According to DFT-r2SCAN, Li3AgBr2 (I4/mmm) has a formation energy from the elements of -1.11 eV per atom.

According to DFT-PBEsol, PdBaO3 (R-3) has a CBM effective mass of 2.34 m_0.

According to r2SCAN+rVV10, SnHgCuNaSe4 (I-4) (+2.4% biaxial strain in (110), no Poisson relaxation) has an energy difference ΔE with respect to the unstrained lattice of 9.994 meV/atom and a mean in-plane stress σ∥ (positive = tensile) of 2.347 GPa.

According to PET-OMat-S (machine-learned potential), Sc4Te7Se (P1) has a Voigt–Reuss–Hill shear modulus of 18.72 GPa, a Hill Young's modulus EH of 46.20 GPa, a maximum zone-centre phonon frequency ω_max of the modelled cell of 237.5 cm⁻¹, a mixing energy relative to ScSe2 and ScTe2 in the C2/m structure of 16.88 meV/atom, a Poisson's ratio from the Hill-averaged bulk and shear moduli of 0.234 and a polycrystalline longitudinal sound velocity of 3.205 km s⁻¹.

According to r2SCAN+SOC, Cd4SnSe5 (I-4) has a volume of 30.5 Å³ per atom.

According to vdW-DF-C09, Sn4SSeTe2 (Pmm2) has a volume of 29.0 Å³ per atom.

At the DFT (LDA) level, C4S6 (P21/c) shows a volume of 16.9 Å³ per atom. Experimentally, C4S6 (P21/c) has a volume of 19.03 Å³/atom (293 K, diffraction).

According to PET-OMAD-S (machine-learned potential), SnCdNaTlS4 (I-4) has a formation energy from the elements of -0.61 eV per atom.

According to DFT (LDA), InGa2SbTe6 (Cm) has a formation energy from the elements of -0.18 eV per atom.

According to DFT (LDA), AgNiCo (I4mm) has a density of states within about 0.2 eV of the Fermi energy of 0.939 states/eV per atom, a ⟨vF⟩ of 2.786 10⁵ m/s, a DOS spin polarization near EF of -62.65 % and a maximum spin magnetic moment on a single atom of 1.559 μB.

According to DFT-HSE06, GaTlF6 (R-3) has a computed energy band gap of 5.00 eV.

At the SevenNet-l3i5 (machine-learned potential) level, Ba2Bi2O5 (P4/mmm) shows a formation energy from the elements of -1.85 eV per atom.

At the DFT-HSE06 level, stannite CZGSe (I-42m) ([001]–[100] shear strain: +3.6%) shows a computed direct gap Eg,dir of 0.881 eV, an energy difference ΔE with respect to the unstrained lattice of 3.627 meV/atom and a shearing stress (τ) of 1.460 GPa. Experiment gives unstrained Cu2ZnGeSe4 (I-4) a band gap of 1.38 eV (powder, diffuse reflectance).

At the DFT-HSE06 level, Ta2In (I4/mmm) shows a volume of 19.1 Å³ per atom.

According to DFT-PBEsol, Al2B2PAs3 (Cm) has a volume of 17.3 Å³ per atom.

At the vdW-DF2 level, half-Heusler PdTiGe shows a hole eff. mass (directional harmonic avg.) of 0.865 m_0.

At the DFT-r2SCAN level, CuZn3 (I4/mmm) shows a density of states within about 0.2 eV of the Fermi energy of 0.212 states/eV per atom and a ⟨vF⟩ of 11.90 10⁵ m/s.

At the DD-RSH-CAM level, AlBN2 (Pmn21) (under 12 GPa) shows a computed direct gap Eg,dir of 6.984 eV.

According to PET-OMat-S (machine-learned potential), InBiSbTe (P-1) has an aggregate shear-wave velocity VS of 1.330 km s⁻¹ and a Debye temperature ΘD from the average sound velocity of 136.5 K.

At the DFT-r2SCAN level, CsTlO2 (R-3m) (-2.25% biaxial strain in the (0001) plane, other dimensions held) shows a lowest Γ-point phonon frequency excluding acoustic modes (imaginary reported as negative) of 55.45 cm⁻¹, an average high-frequency dielectric constant of 5.002 and a static refractive index n(0) averaged over directions of 2.237.

At the HISS level, B2S2O9 (C2) shows a computed energy band gap of 10.33 eV.

At the DFT-PBEsol level, dihafnium nitride (Hf2N) (R-3m) shows an elastic stiffness constant C13 of 107.0 GPa, an elastic stiffness constant C33 of 322.3 GPa, an elastic stiffness constant C44 of 18.78 GPa, a Poisson's ratio from the Hill-averaged bulk and shear moduli of 0.392, a polycrystalline longitudinal sound velocity of 4.182 km s⁻¹ and an aggregate shear-wave velocity VS of 1.760 km s⁻¹.

At the DFT-r2SCAN level, Ga2AlInPSb3 (Cm) shows a maximum zone-centre phonon frequency ω_max of the modelled cell of 360.2 cm⁻¹ and a mixing energy relative to InGa3PSb3 and InAl3PSb3 in the R3m structure of 1.893 meV/atom.

According to DFT-r2SCAN, gamma-CsPbI3 (Pnma) (-2.4% uniaxial strain along [100]) has an energy difference ΔE with respect to the unstrained lattice of 0.847 meV/atom and an applied uniaxial stress (σ > 0 for tension) of -0.251 GPa.